First-principles data

Calculations on orthorhombic tridymite (SiO2) (C2221) with DFT-PBEsol yield a lowest optical phonon at the zone centre (negative if imaginary) of 40.95 cm⁻¹.
Calculations on HfTiInAl (P4mm) with PET-OMat-S (machine-learned potential) yield a volume of 19.0 Å³/atom.
Calculations on Hg3Al3S3IBr2 (P31m) with DFT-r2SCAN yield a hole mass (harmonic mean over directions) of 0.496 m_e, a shear modulus (Hill average) of 9.92 GPa, a Young's modulus (Hill average) of 25.17 GPa, a highest zone-centre vibration of the computed cell of 493.8 cm⁻¹ and a Poisson's ratio (Hill average) of 0.269.
Calculations on Hf2InN (R-3m) with WC yield a density of states within about 0.2 eV of the Fermi level of 0.366 states/eV per atom and a mean Fermi velocity of 4.631 10⁵ m/s.
With DFT-PBEsol, we obtain for Cs2TlVSe4 (I-42m) (-0.75% [110] uniaxial strain) a theoretical band gap of 1.49 eV.
Calculations on BaS3 (Aea2) (-1.2% [010] uniaxial strain) with DFT-PBEsol yield an energy relative to the unstrained cell of 0.354 meV/atom and a uniaxial stress, positive in tension of -0.334 GPa.
With vdW-DF2, we obtain for Mo2SeTe3 (Pm) (-1.5% uniaxial strain along [100]) a density of states within about 0.2 eV of the Fermi level of 0.249 states/eV per atom, an energy relative to the unstrained cell of 1.954 meV/atom and a uniaxial stress, positive in tension of -1.499 GPa.
With DFT-HSE06, we obtain for ordered Mo1.5W1.5Pt (C2) a volume of 15.5 Å³/atom.
Calculations on Mg3SnTe4 (I-42m) with DFT-HSE06 yield a formation energy of -0.75 eV/atom.
With WC, we obtain for KCd2InSe4 (I-42m) (+3% biaxial strain in the (001) plane) (remark: doubtful: it relaxed to a cell whose proportions differ from the given one's by over 8%; without LO-TO splitting) a highest zone-center phonon of 223 cm-1.
Measurements on Ni3Sn4 (C2/m) find a volume of 17.86 Å³/atom (diffraction). With DFT-HSE06, we obtain for Ni3Sn4 (C2/m) a volume of 17.6 Å³/atom.
With HSE06+D3, we obtain for NaAlP2Se4S2 (P1) a theoretical band gap of 3.14 eV.